First-principles data

Within RPA@r2SCAN, B$_{2}$AsBi (R3m) is found to have a ΔE$_{f}$ of 0.4 eV/atom.
Within BEEF-vdW, CuSnSb$_{2}$ (I-42d) (at 4.5 GPa) is found to have a D(E) averaged from about 0.2 eV below to about 0.2 eV above E$_{F}$ of 0.514 states/eV per atom.
Within GGA-PBEsol, La$_{2}$Y$_{3}$LuO$_{9}$ (P3m1) (-1.2% uniaxial strain along [0001]) is found to have an average volume per atom of 14 Å³ per atom.
In$_{2}$O$_{2}$ClBr (Pmm2) was studied in LDA (remark: doubtful: it includes the strain energy of another functional's geometry), where its ΔE$_{f}$ equals -1.6 eV/atom.
MnCrB8 (P2/m) was studied in LDA (remark: doubtful: it includes the strain energy of another functional's geometry), where its ΔE$_{f}$ equals -0.3 eV/atom.
Within r²SCAN, Ag$_{2}$SnSiTe$_{4}$ (C2) (remark: doubtful: it includes the strain energy of another functional's geometry) is found to have an E − E(Fmm2 ordering) of 57.82 meV atom⁻¹.
orthorhombic silver aluminate was studied in PET-MAD-S 1.6+D3(BJ) (machine-learned potential), where its average volume per atom equals 13 Å³ per atom. As measured, it has a volume of 12.73 Å³/atom (diffraction).
Pb$_{2}$BiSbTe$_{5}$ (P1) was studied in PET-MAD-S 1.6 (machine-learned potential) (remark: without LO-TO splitting), where its highest optical phonon frequency at Γ equals 142 cm⁻¹.
Within PET-OMat-S (machine-learned potential), Ti4CoHg3 (P4/mmm) (remark: doubtful: it relaxed to a cell whose proportions differ from the given one's by over 8%; without LO-TO splitting) is found to have a highest optical phonon frequency at Γ of 236 cm⁻¹.
Nb$_{4}$MnCrB$_{4}$ (P4/m) was studied in r²SCAN, where its D(E) averaged from about 0.2 eV below to about 0.2 eV above E$_{F}$ equals 0.334 states/eV per atom, its Hill-averaged shear modulus G$_{H}$ equals 202.4 GPa, its Young's modulus (Voigt–Reuss–Hill average) equals 487.5 GPa, its elastic constant C$_{11}$ equals 523.0 GPa, its elastic constant C$_{12}$ equals 134.2 GPa and its elastic constant C$_{13}$ equals 163.9 GPa.
Si2H7NS (Cc) (+0.75% biaxial strain in the (001) plane) was studied in rVV10 (remark: doubtful), where its orientationally averaged effective hole mass (harmonic average) equals 1.911 m0.
TaMnSe$_{5}$ (P2$_{1}$/m) (+0.75% uniaxial strain along [010]) was studied in HSE12s (remark: not the ground state), where its net magnetization equals 0.6 μB per atom.